Simulation summary

compound & symmetry & case & experimental value & theory & remark & result \\
\hline
orthorhombic GaAl$_{3}$N$_{4}$ & #38 & -1% biaxial strain in the (001) plane & Al0.75Ga0.25N (alloy, wurtzite, P63mc): band gap 5.25 eV (film, 300 K, deep-UV photoluminescence) & HSEsol & - & calculated band gap E$_{g}$ 4.25 eV \\
Li4MgZn3As4 & P-43m & - & - & GGA-PBEsol & - & directionally averaged hole effective mass (harmonic mean) 0.151 m_0; Hill-averaged shear modulus G$_{H}$ 41.57 GPa; aggregate Young's modulus Y (VRH) 100.3 GPa; highest Gamma-point phonon wavenumber of the calculated cell 393.8 1/cm; mixing energy relative to LiMgAs and LiZnAs in the F$\bar{4}$3m structure 13.02 meV atom⁻¹; Poisson's ratio (Hill) 0.207 \\
rhombohedral MgGa$_{2}$HfO$_{6}$ & #146 & - & - & AM05 & doubtful & directionally averaged hole effective mass (harmonic mean) 2.268 m_0 \\
monoclinic Sn$_{5}$S$_{2}$Te$_{3}$ & #8 & +1% biaxial strain in the (001) plane & - & r²SCAN & - & average volume per atom 30.3 Å³ per atom \\
ZrPtSn & P-62m & - & - & WC & - & calculated band gap E$_{g}$ 0.00 eV \\
trigonal CaTlO$_{6}$Cl & #149 & - & - & GGA-PBEsol & - & effective mass of electrons 0.43 m_0 \\
chalcopyrite CdGeP2 & I-42d & -3% biaxial strain in the (110) plane & unstrained CdGeP2 (I-42d): volume 22.15 Å³/atom (diffraction) & r²SCAN & - & average volume per atom 21.6 Å³ per atom \\
orthorhombic MgZn$_{4}$SeTe$_{4}$ & #44 & on the lattice of CdZn4SeTe4 & - & GGA-PBEsol & doubtful & ε$_{s}$ 10.7 \\
monoclinic In$_{2}$GaAlAs$_{3}$P & #8 & -1% biaxial strain in the (001) plane & - & r²SCAN+SOC & - & strain energy 1.908 meV atom⁻¹; average in-plane stress (tensile positive) -1.244 GPa \\
orthorhombic BaO$_{2}$ & #71 & - & - & GGA-PBEsol & - & calculated band gap E$_{g}$ 2.00 eV \\
hexagonal Zn$_{4}$InGaO$_{7}$ & #194 & +2.4% biaxial strain in the (0001) plane & - & r²SCAN & - & average volume per atom 12.1 Å³ per atom \\
tetragonal Ta$_{2}$Cu$_{2}$Si$_{2}$AsP & #99 & on the lattice of Zr2Cu2Si2AsP & - & HSE & - & DOS within ~0.2 eV of E$_{F}$ 0.307 states/eV per atom \\
Ba4CdTe5 & I4/mmm & - & - & PET-OMat-S (machine-learned potential) & - & bulk modulus 28 GPa \\
cubic Rb$_{2}$NaMgF$_{6}$ & #225 & - & - & GGA-PBEsol & - & minimum optical phonon frequency ω$_{min}$ at the Γ point (imaginary modes negative) 73.98 1/cm \\
tetragonal SrRh$_{2}$SiAs & #107 & - & - & r²SCAN & - & e-ph resistivity at 300 K (I ∥ ab) 54.16 micro-ohm cm; e-ph resistivity at 300 K (I ∥ c) 42.35 micro-ohm cm; EPC constant λ 0.483; mean free path l$_{e}$ of conduction electrons at 300 K 4.230 nm \\
trigonal HgTe & #154 & +1% biaxial strain in the (11-20) plane & unstrained HgTe (F-43m): band gap 0 eV (a semimetal, at an unstated temperature) & DD-r²SCANH & - & calculated minimum direct band gap 1.620 eV \\
trigonal Sc$_{2}$O$_{2}$Se & #164 & - & - & HSE & - & average volume per atom 14.3 Å³ per atom \\
tetragonal Rh$_{2}$PdAuNi$_{4}$Ge$_{4}$ & #107 & +1.6% biaxial strain in the (001) plane, other dimensions held & - & GGA-PBEsol & without LO-TO splitting & highest optical phonon frequency at Γ 297 1/cm \\
rhombohedral Cs$_{2}$SrSe$_{2}$O$_{8}$ & #166 & - & - & r²SCAN & - & formation energy per atom -1.68 eV/atom \\
D022 VPt3 & I4/mmm & - & - & MEAM (force field) & without LO-TO splitting & highest optical phonon frequency at Γ 289 1/cm \\
cubic Cu$_{2}$Ag & #227 & on the lattice of Cu2In & - & LDA & - & DOS within ~0.2 eV of E$_{F}$ 0.321 states/eV per atom \\
monoclinic BeCu$_{2}$BrCl$_{3}$ & #8 & -0.8% biaxial strain in the (010) plane & - & GFN1-xTB (tight binding) & - & average volume per atom 22.1 Å³ per atom \\
triclinic Li$_{2}$ZnCdIn$_{2}$Se$_{6}$ & #1 & - & - & HSE & - & formation energy per atom -0.93 eV/atom \\
hexagonal YPd$_{2}$Al$_{3}$ & #191 & -1.5% biaxial strain in the (10-10) plane & - & HISS & - & DOS within ~0.2 eV of E$_{F}$ 0.348 states/eV per atom; strain energy 6.129 meV atom⁻¹; average in-plane stress (tensile positive) -4.019 GPa \\